Simulation summary

* monoclinic LuN₃W (C2/c): r²SCAN volume per atom 14.9 A^3/atom
* KHgSe (C2/m): PET-MAD-S 1.6+D3(BJ) (machine-learned potential) volume per atom 30.2 A^3/atom
* orthorhombic Cu₂IrNi₂Ta (Imm2): r²SCAN volume per atom 12.2 A^3/atom
* MgO (Cm): GGA-PBEsol volume per atom 11.9 A^3/atom [measured: MgO (Fm-3m): volume = 9.34 Å³/atom (diffraction)]
* cubic Mo₃Ti (Fm-3m): EAM (force field) volume per atom 16.0 A^3/atom
* rhombohedral BSe₂Ta₂ (R-3m): rVV10 volume per atom 18.4 A^3/atom
* monoclinic In₂Se₂Te₆Zn₅ (Cm): PET-OMAD-S+D3(BJ) (machine-learned potential) volume per atom 27.5 A^3/atom
* hexagonal SeZr₂ (P6₃/mmc): r²SCAN volume per atom 21.9 A^3/atom [measured: SeZr2 (Pnnm): volume = 19.91 Å³/atom (diffraction)]
* Ta2SnO6 (C2/m): r2SCAN+rVV10 volume per atom 14.3 A^3/atom [measured: Ta2SnO6 (Cc): volume = 12.85 Å³/atom (diffraction)]
* tetragonal CdMgSe₂ (P-4m2): r2SCAN+D3(BJ)-ATM volume per atom 27.2 A^3/atom
* tetragonal AsLaORu (P4/nmm): r²SCAN volume per atom 18.2 A^3/atom
* Rh2NiAl4 (R-3m): GGA-PBEsol volume per atom 14.1 A^3/atom
* trigonal CsIO₆Ti (P312): SevenNet-l3i5 (machine-learned potential) volume per atom 18.0 A^3/atom
* hexagonal Pd₂PtZn₃Zr₃ (P-62m): r²SCAN volume per atom 17.4 A^3/atom
* rhombohedral As₂Sn₂Sr (R-3m): PET-MAD-S 1.6 (machine-learned potential) volume per atom 28.2 A^3/atom [measured: volume = 27.27 Å³/atom (diffraction)]
* monoclinic GaI₅Na₄ (C2/m): GGA-PBEsol volume per atom 33.1 A^3/atom
* tetragonal CuGaHg₂S₄ (I-42m): SevenNet-0 (machine-learned potential) volume per atom 22.8 A^3/atom
* cubic CuMo₃ (Pm-3n): r²SCAN volume per atom 14.6 A^3/atom
* VMo6 (R-3m): SevenNet-0 (machine-learned potential) volume per atom 15.6 A^3/atom
* orthorhombic AgCNS: r²SCAN volume per atom 20.0 A^3/atom [measured: volume = 20.16 Å³/atom (diffraction)]
* orthorhombic Ag₁₂AuCu (Cmmm): r²SCAN volume per atom 16.9 A^3/atom
* monoclinic Cu₂GaY₂ (C2/c): MACE-MPA-0 (machine-learned potential) volume per atom 20.0 A^3/atom
* monoclinic Hg₂SeTe₂Zn (Cm): Stillinger-Weber (force field) volume per atom 29.9 A^3/atom
* Cs2PtF4BrCl (I4mm): GGA-PBEsol volume per atom 23.0 A^3/atom
* monoclinic FePdPt₅ (Cm): SevenNet-0 (machine-learned potential) volume per atom 14.9 A^3/atom
* rhombohedral CdMg₄Te₅ (R3m): r²SCAN volume per atom 34.0 A^3/atom
* rhombohedral Bi₄Ir₄STe₃ (R3): GGA-PBEsol volume per atom 22.2 A^3/atom
* monoclinic C₄MoTi₂Zr₂ (Cm): r²SCAN volume per atom 12.6 A^3/atom
* orthorhombic Mo₁₀Nb₃Ta₂Ti (Amm2): MACE-MPA-0 (machine-learned potential) volume per atom 16.5 A^3/atom
* Hg2Be3Se3Te2 (Cm): rSCAN volume per atom 23.7 A^3/atom
* trigonal Ni₃PdPt₂ (P3m1): PET-OMat-S (machine-learned potential) volume per atom 13.4 A^3/atom
* cubic O₆SnSr₂Ti (Fm-3m): AM05+U volume per atom 12.8 A^3/atom